CaBi₂Te₄ [R3̄m] by HSE06+D3 => ΔE_f -0.7 eV atom⁻¹
Li₂Sr₃Nb₄O₁₃ [I4/mmm] by r2SCAN+rVV10 => bulk modulus 135 GPa
ScNi₂Si₂ [I4/mmm] by DFT-r2SCAN => ΔE_f -0.8 eV atom⁻¹
FeAlTeO₆ [P3̄1c] by r2SCAN+U => volume per atom 10 Å³/atom
Ag₂HgSiSe₄ [I4̄2m] by r2SCANh => calculated E_g 0.9 eV
AcIn4 [Imma] by r2SCAN+rVV10 => ρ 8.18 g cm⁻³, formation energy with respect to competing phases 5 meV/atom, cohesive energy (E_coh) 3.34 eV atom⁻¹, N(E_F) 0.44 per eV per atom
CdZnSe2 [P-4m2] by a thermal average over PBEsol's bands (fitted to HSE06's, with spin-orbit coupling) => HSE06 hole conductivity mass m*_cond 0.715 m0
AcGe₂ [I4₁/amd], (107) facet by DFT-r2SCAN => vacuum work function 3.6 eV
BaSrMgAs₂ [Cmc2₁], (011) facet by r2SCAN+rVV10 => specific surface energy 0.8 J/m²
MgHgGe₂P₄ [I4̄], temperature: 300 by DFT-HSE06 => phonon thermal conductivity along c at 300 K from Boltzmann transport calculations with the HSE06 hybrid functional 6.54 W m-1 K-1
Ba2ZnGe2O7 [P-421m], temperature: 300 by Boltzmann equation in PET-OMat, on a structure that the potential relaxed and DFT didn't => direction-averaged lattice thermal conductivity at 300 K from the phonon BTE with a machine-learning interatomic potential 2.00 W m-1 K-1, lattice contribution to the thermal conductivity at 300 K, maximum over all directions (Boltzmann transport, machine-learnt potential) 2.22 W m-1 K-1, lowest principal lattice thermal conductivity (LTC) at 300 K from a phonon BTE calculation with a machine learning potential (MLP) 1.57 W m-1 K-1, highest-to-lowest directional ratio of lattice thermal conductivity κ_l at 300 K obtained by solving the BTE with a machine learning potential (MLP) 1.41, average lattice thermal conductivity without isotope scattering at 300 K from the Boltzmann transport equation with a machine-learned interatomic potential 2.01 W m-1 K-1, avg. phonon linewidth/frequency (300 K, BTE, ML potential) 3.56 %
ScGa(BO₃)₂ [R3̄], temperature: 300 by DFT-HSE06 => phonon thermal conductivity along c at 300 K from Boltzmann transport calculations with the HSE06 hybrid functional 12.27 W m-1 K-1
Pb₂MgUO₆ [P2₁/c], (101̄) facet by DFT-r2SCAN (remark: perhaps lowered by a distortion) => specific surface energy 0.7 J/m²
ScCoNiSi₃ [I4/mmm] by DFT-PBEsol => room-temperature resistivity 36 μΩ·cm
Ba₃SnN [P6₃/mmc] by DFT-HSE06 => ΔE_f -0.6 eV atom⁻¹
Nb₅Se₄ [I4/m] by r2SCAN+rVV10 => magnetic moment 0.0 μB/atom
Y₃Ni₆Al₂ [Im3̄m] by r2SCAN, quasi-harmonic to first order => average linear CTE at 300 K (r2SCAN) 11.86 10⁻⁶/K, mean α_L (r²SCAN, 300–1000 K) 12.5 10⁻⁶/K, Grüneisen γ (300 K, r²SCAN) 1.56, α_V B_T (300 K, r²SCAN) 3.82 MPa/K
palmierite-type Ba₃Nb₂O₈ by DFT-HSE06 => calculated E_g (direct) 6.22 eV
LaGeBi [Cmcm] by DFT-PBEsol => electrical resistivity due to phonon scattering at 300 K along the least resistive direction, with spin-orbit interaction 20.46 μΩ·cm, resistivity anisotropy ρ_max/ρ_min with SOC 5.06, phonon-limited resistivity at 77 K from the Ziman formula, including spin-orbit coupling 5.78 μΩ·cm, temperature coefficient of the phonon-limited resistivity at 300 K with spin-orbit coupling 0.346 % per K, Drude relaxation time at 300 K with spin-orbit coupling 12.5 fs, PBEsol+SOC intraband plasma frequency 3.67 eV
Pb3Zn3V2TeO14 [P321] by DFT-HSE06 => calculated E_g 4.2 eV [lab value: band gap = 3.68 eV (trigonal)]
HgMn₂Te₄ [Fd3̄m] by DFT-r2SCAN => volume per atom 29 Å³/atom
Ga₂GeS [I4̄2d] by DFT-r2SCAN => ρ 4.59 g cm⁻³, formation energy with respect to competing phases 9 meV/atom, cohesive energy (E_coh) 3.50 eV atom⁻¹
Al₂SbP [I4̄2d] by DFT-r2SCAN => a-axis lattice thermal conductivity at 300 K (r2SCAN, phonon BTE) 32.11 W m-1 K-1, κ_ph(300 K) parallel to b from the Peierls–Boltzmann equation at the r²SCAN level 32.11 W m-1 K-1, κ_L along c at 300 K (r2SCAN-BTE) 29.73 W m-1 K-1, phonon mean free path at 50% cumulative lattice thermal conductivity at 300 K (BTE, r2SCAN) 600.6 nm, lattice contribution to the thermal conductivity at 300 K (directional average, single isotope per element, r2SCAN + BTE) 31.70 W m-1 K-1, relative weight of four-phonon processes in the scattering of heat-conducting phonons at 300 K (r2SCAN Boltzmann transport) 6.6 %
pyrochlore Y2Ge2O7 [Fd-3m] by DFT-r2SCAN => volume per atom 11 Å³/atom [lab value: Y2Ge2O7 (P43212): volume = 13.01 Å³/atom (295 K, diffraction)]
Ti₄GeC₃ [P6₃/mmc], (101̄2) facet by DFT-r2SCAN => specific surface energy 2.4 J/m²
MgNi₄O₈ [Imm2] by r2SCAN+U => bulk modulus 148 GPa
AuSCl [P-1] by HSE06+D3 => calculated E_g (direct) 1.42 eV, ρ 6.33 g cm⁻³, formation energy with respect to competing phases 2 meV/atom
Sc₂MgSi₂ [P4/mbm], (301) facet by DFT-r2SCAN => specific surface energy 1.5 J/m²
Ti₃Al₂O [P4₁32] by DFT-r2SCAN => bulk modulus 158 GPa
As₂S₅ (diarsenic pentasulfide) [Fdd2] by r2SCAN+rVV10 => calculated E_g 1.8 eV [lab value: As2S5 (amorphous): optical gap = 2.2 eV (optical absorption edge)]
LiPd₂PtB [P6̄2m], (101̄0) facet by DFT-r2SCAN => vacuum work function 4.4 eV
TiSnO₄ [Cmmm] by DFT-r2SCAN => optical dielectric constant calculated with r2SCAN 5.24